PBE run on GaAlP2 (space group R3m), (11-20) surface, 5.8 Å film (remark: doubtful: it includes the strain energy of another functional's geometry) finished: surface formation energy = 0.9 J m-2
PBEsol run on ScGaAl2O6 (space group R3), neutral Ga vacancy, 40-atom cell finished: mean radial displacement of the defect's first coordination shell (positive outward) = 0.182 Å, maximum host-atom displacement = 0.433 Å
PBEsol run on Pr2InGe2 (space group P4/mbm) finished: maximum local spin moment = 2.014 Bohr magnetons
HSE03 run on ordered Cd0.4Zn0.6Se0.2Te0.8 (space group Cm), neutral Zn-on-Te antisite defect (Zn_Te) (site 4 of 4), 30-atom simulation cell finished: computed largest energy gap near the Fermi level = 0.715 eV, computed HOMO-LUMO gap = 0.000 eV
HSE06@PBE run on ordered Mo0.5W0.5Se2 (space group P-3m1), neutral Se vacancy (V_Se) (site 2 of 4), 36-atom simulation cell finished: computed largest energy gap near the Fermi level = 1.175 eV, computed HOMO-LUMO gap = 1.175 eV; vs measured: Mo0.5W0.5Se2 (monolayer, P63/mmc): optical gap 1.63 eV (monolayer, 12 K, photoluminescence)
WC run on ordered W0.5Mo0.5Si2 (space group P4/mmm), neutral Si-on-Mo antisite defect (Si_Mo), 24-atom supercell, elemental reference states (remark: doubtful: it includes the strain energy of another functional's geometry) finished: E_form = 5.3 eV
r2SCAN run on SrCu2Sb2 (110) (space group P4/nmm), film thickness 4.5 Å finished: WF = 3.9 eV
PBEsol run on ordered Mg0.5Zn0.5O (space group R-3m), neutral Zn vacancy (V_Zn), 28-atom supercell under -3% (0001) biaxial strain ({111} of the parent cubic lattice) finished: mean radial displacement of the defect's first coordination shell (positive outward) = 0.110 Å, maximum host-atom displacement = 0.114 Å
PBEsol run on β-Si3N4 (space group P63/m), neutral N vacancy (site 1 of 2), 28-atom cell finished: net magnetic moment of the simulation cell (spin only) = 0.999 Bohr magnetons, maximum local spin moment = 0.101 Bohr magnetons
HSE06 run on beta-Sn3N4 (space group P63/m), (0001) surface, 8.6 Å film finished: computed minimum direct band gap = 0.990 eV; vs measured: bulk Sn3N4 (γ, spinel, Fd-3m): band gap 1.6 eV (direct, approximate)
bond-order (force field) run on ZnCdTe2 (space group P-4m2) finished: average volume per atom = 31 Å³ per atom
vdW-DF-cx run on HfSTe (space group P3m1) finished: computed energy gap = 0.0 eV